PBEsol gives HfCo5 (F-43m) an a-axis length of 6.603 Å. r2SCAN predicts that chalcopyrite CuInSe2 (I-42d) has an a-axis length of 5.803 Å and a c of 11.67 Å. In experiments on it, a = 5.785, c = 11.56 Å (chalcopyrite, 298 K). r2SCAN predicts that an Au substitutional on Nb (Au_Nb) in fergusonite NbO4Y (site fraction 1/8) has an a-axis length of 6.979 Å, a unit-cell parameter b of 10.95 Å, a c of 5.075 Å, an average distance from the dopant site to its 4 nearest neighbors of 1.987 Å and a relative change in volume per atom of 0.018 %. r2SCAN predicts that a Bi substitutional on Pb (Bi_Pb) (site 3 of 3) in Pb5CdS6 (lead cadmium sulfide) (#12) (site fraction 1/15) has an a-axis length of 7.241 Å, a unit-cell parameter b of 12.39 Å, a c of 7.279 Å, an average distance from the dopant site to its 6 nearest neighbors of 2.879 Å and a relative change in volume per atom of -0.192 %. PBEsol gives a Si substitutional on Ge (Si_Ge) in GdNiAl4Ge2 (gadolinium nickel aluminum germanide) (#166) (site fraction 1/8) an a-axis length of 4.064 Å, a c of 30.68 Å, an average distance from the dopant site to its 7 nearest neighbors of 2.711 Å and a relative change in volume per atom of -0.274 %. r2SCAN predicts that a Hg substitutional on Cd (Hg_Cd) in hexagonal CdTe (site fraction 1/18) has an a-axis length of 4.633 Å, a c of 7.596 Å, an average distance from the dopant site to its 4 nearest neighbors of 2.849 Å and a relative change in volume per atom of 0.043 %. r2SCAN gives a sheet of HfNAt an a-axis length of 3.766 Å, a unit-cell parameter b of 4.113 Å and a thickness between the outermost atoms of 6.400 Å. r2SCAN gives AsLu6S4 (#63) an a-axis length of 3.772 Å, a unit-cell parameter b of 12.39 Å, a c of 19.33 Å, a crystal density of 9.207 g/cm3, a mean NN distance of 2.660 Å and an As–neighbour distance averaged over the 8 closest atoms of 2.961 Å. r2SCAN predicts that a Sn substitutional on Ge (Sn_Ge) (6-fold site) in Al6Ge5 (aluminum germanide) (#167) (site fraction 1/20) has an a-axis length of 11.48 Å, a c of 11.70 Å, an average distance from the dopant site to its 6 nearest neighbors of 2.741 Å and a relative change in volume per atom of 1.235 %. r2SCAN gives a Ga substitutional on Nb (Ga_Nb) in AlB2-type B2Nb (#191) (6.25% Ga substitution) an a-axis length of 3.091 Å, a c of 3.349 Å, an average distance from the dopant site to its 12 nearest neighbors of 2.437 Å and a relative change in volume per atom of 0.048 %. HSE06+D3 gives Hf2S3Te (#6) an a-axis length of 6.400 Å, a unit-cell parameter b of 3.698 Å, a c of 6.384 Å, a crystal density of 6.384 g/cm3, a mean NN distance of 2.583 Å and a β angle of the conventional unit cell of 90.62 deg. r2SCAN predicts that a Si substitutional on Ga (Si_Ga) (4-fold site) in La-Au-Ag-Ga compound La2Au4AgGa3 (#21) (site fraction 1/9) has an a-axis length of 6.379 Å, a unit-cell parameter b of 6.403 Å, a c of 10.38 Å, an average distance from the dopant site to its 4 nearest neighbors of 2.545 Å and a relative change in volume per atom of -0.636 %. r2SCAN gives a Hg substitutional on Cd (Hg_Cd) (site 5 of 6) in Cd6SSe2Te3 (#8) (site fraction 1/18) an a-axis length of 16.51 Å, a unit-cell parameter b of 4.466 Å, a c of 10.60 Å, an average distance from the dopant site to its 4 nearest neighbors of 2.687 Å and a relative change in volume per atom of 0.181 %. HSE06 gives CsIBr2 (R-3m) an a-axis length of 6.706 Å, a c of 13.12 Å, a crystal density of 4.090 g/cm3, a mean NN distance of 2.989 Å and a min. internuclear distance of 2.696 Å. Measurements on CsIBr2 (Pnma) find a density of 4.25 g/cm³ (298 K). r2SCAN predicts that Y3Cu4Si2 (C2/m) has an a-axis length of 10.37 Å, a unit-cell parameter b of 4.124 Å, a c of 8.162 Å, a crystal density of 5.767 g/cm3, a mean NN distance of 2.587 Å and a β angle of the conventional unit cell of 107.9 deg. HSE06 gives alpha-PbO2-type SnO2 (Pbcn) an a-axis length of 4.726 Å, a unit-cell parameter b of 5.743 Å, a c of 5.232 Å, a crystal density of 7.050 g/cm3, a mean NN distance of 2.032 Å and a Sn–neighbour distance averaged over the 6 closest atoms of 2.066 Å. In the lab, it shows a = 4.714, b = 5.727, c = 5.214 Å (powder, X-ray diffraction, on the paper's own axes). In the lab, SnO2 (P42/mnm) shows a density of 6.95 g/cm³ (298 K). r2SCAN predicts that a Mn substitutional on Ti (Mn_Ti) in TiNi3Ge2 (titanium nickel germanide) (#194) (site fraction 1/6) has an a-axis length of 4.007 Å, a c of 10.83 Å, an average distance from the dopant site to its 14 nearest neighbors of 2.738 Å and a relative change in volume per atom of -0.071 %. r2SCAN gives an I substitutional on S (I_S) in Mg2SSe (#122) (10% I substitution) an a-axis length of 5.842 Å, a c of 11.70 Å, an average distance from the dopant site to its 4 nearest neighbors of 2.895 Å and a relative change in volume per atom of 2.183 %. r2SCAN predicts that In substituting for Sn in Ti4CoSn (P4/mcc) (1 in 4) has an a-axis length of 6.216 Å, a c of 5.303 Å, an average distance from the dopant site to its 10 nearest neighbors of 2.842 Å and a relative change in volume per atom of 0.078 %. r2SCAN gives SrPd3CuB (P6/mmm) an a-axis length of 5.560 Å and a c of 7.196 Å. r2SCAN gives a Nb substitutional on Bi (Nb_Bi) in SrBi2O6 (strontium bismuth oxide) (#162) (16.7% Nb substitution) an a-axis length of 5.553 Å, a c of 5.346 Å, an average distance from the dopant site to its 6 nearest neighbors of 2.007 Å and a relative change in volume per atom of -1.553 %. HSE06 gives Au substituting for In (site 1 of 2) in monoclinic InVO4 (C2/m) (1 in 4) an a-axis length of 10.26 Å, a unit-cell parameter b of 9.437 Å, a c of 7.051 Å, an average distance from the dopant site to its 6 nearest neighbors of 2.178 Å and a relative change in volume per atom of -0.071 %. r2SCAN predicts that Ca3Zn2Ga (P-3m1) has an a-axis length of 5.161 Å, a c of 12.68 Å, a crystal density of 3.640 g/cm3, a mean NN distance of 3.147 Å and a Ca–neighbour distance averaged over the 8 closest atoms of 3.164 Å. r2SCAN predicts that N2OZr2 (#139) has an a-axis length of 4.013 Å and a c of 11.05 Å.